1. scheelite lanthanum niobate, (001) surface, 11.5 Å thick: SCAN (remark: doubtful: it includes the strain energy of another functional's geometry) surface energy 0.8 J/m²
2. Hg2Th (P63/mmc), (11-20) surface, 7.2 Å thick: r2SCAN work function 4.1 eV
3. PtZrSi2 (Pmn21), (100) surface, 8.2 Å thick: PBE surface energy 1.1 J/m²
4. Al4SbAs3 (P-43m): PET-OMat-S (machine-learned potential) volume 25 Å³ per atom
5. GaAl3N4 (P3m1), (11-20) surface, 7.8 Å film: PBEsol computed band gap 2.4 eV; vs observed: GaAl3N4 (alloy, P63mc): band gap = 5.2 eV (film, doped, 295 K, photoluminescence)
6. MoWS2Se2 (P3m1), Te_S defect (next to 3 Mo), 1/8 substitution: PBE+D3(BJ) substitution energy 1.1 eV
7. Ge2SnSiO8 (Immm): rigid-ion Morse (force field) volume 10 Å³ per atom
8. SrB6 (strontium hexaboride) (Pm-3m): PBEsol lattice constant a 4.173 Å, density 3.485 g/cm³, mean distance to the nearest neighbour 1.887 Å, shortest distance between two atoms 1.690 Å; vs observed: a = 4.19 Å (cubic hexaboride), density = 3.42 g/cm³ (X-ray density)
9. CuAgBr2 (R3m), Hg_Ag defect, 1/7 substitution: PBE net spin moment of the cell 0.923 μB, largest spin moment on one atom 0.122 μB
10. ZnCu (P4/mmm): PBEsol lattice constant a 2.716 Å, lattice constant c 3.351 Å, density 8.663 g/cm³, mean distance to the nearest neighbour 2.548 Å, mean distance from Cu to its 12 nearest neighbours 2.604 Å; vs observed: ZnCu (zhanghengite, Pm-3m): density = 8.32 g/cm³ (calculated from X-ray cell)
11. AlGa2As3 (P1), Cd_Ga defect (site 4 of 4), 1/8 substitution: PBE lattice constant a 4.077 Å, lattice constant b 7.081 Å, lattice constant c 10.85 Å, mean distance from the doped site to its 4 nearest neighbours 2.609 Å, change in volume per atom 1.486 %
12. PVO4 (I-4), (100) surface, 7.9 Å thick: WC (remark: doubtful: it includes the strain energy of another functional's geometry) surface energy 0.7 J/m²
13. InSbTe3 (R3m): PBE+D3(BJ) formation energy -0.2 eV per atom
14. Ni3Co3P2As4 (Cm), Ni_As (q = 0) defect (site 3 of 4), 24-atom supercell, elemental reference states: r2SCAN (remark: doubtful: it includes the strain energy of another functional's geometry) formation energy 1.6 eV
15. CdBiO2Cl (P21/m): PBE+D3(BJ) lattice constant a 6.094 Å, lattice constant b 4.190 Å, lattice constant c 7.595 Å, density 6.775 g/cm³, mean distance to the nearest neighbour 2.256 Å, β of the conventional cell 100.6 °; vs observed: a = 7.588, b = 4.14, c = 6.059 Å (293 K, powder X-ray diffraction, on the paper's own axes)
16. Ga2In2P3As (Amm2): PBEsol hole mass (harmonic mean over directions) 0.119 m_e
17. Pt2NaSe3 (P63mc), Na_Pt (q = 0) defect (6-fold site), supercell of 24 atoms: PBEsol mean outward shift of the defect site's first shell of neighbours 0.297 Å, largest shift of a host atom 0.370 Å
18. NiS (nickel monosulfide) (P42/mmc), Ni_S (q = 0) defect, 32-atom simulation cell, S-rich chemical potentials: PBE formation energy 3.2 eV
19. InAlN2 (P4/mmm): revPBE (remark: doubtful: it includes the strain energy of another functional's geometry) energy of mixing from AlN and InN in the Fm-3m structure 324.2 meV/atom
20. Ta2Si (ditantalum silicide) (I4/mcm), (101) surface, 3.9 Å thick: PBE density of states within about 0.2 eV of the Fermi level 0.838 states/eV per atom
21. Hf2N2O (I4/mmm): SevenNet-l3i5+D3(BJ) (machine-learned potential) formation energy -2.3 eV per atom
22. fcc gold, (111) surface, 9.4 Å thick: PBEsol density of states within about 0.2 eV of the Fermi level 0.311 states/eV per atom
23. hexagonal lanthanum oxysulfide, (10-11) surface, 9.3 Å thick: r2SCAN mean distance to the nearest neighbour 2.490 Å, distance between the film's outermost nuclei 7.642 Å, shortest distance between two atoms 2.301 Å
24. antifluorite Mg2Sn (Fm-3m): PBEsol volume 26 Å³ per atom; vs observed: volume = 25.80 Å³/atom (diffraction)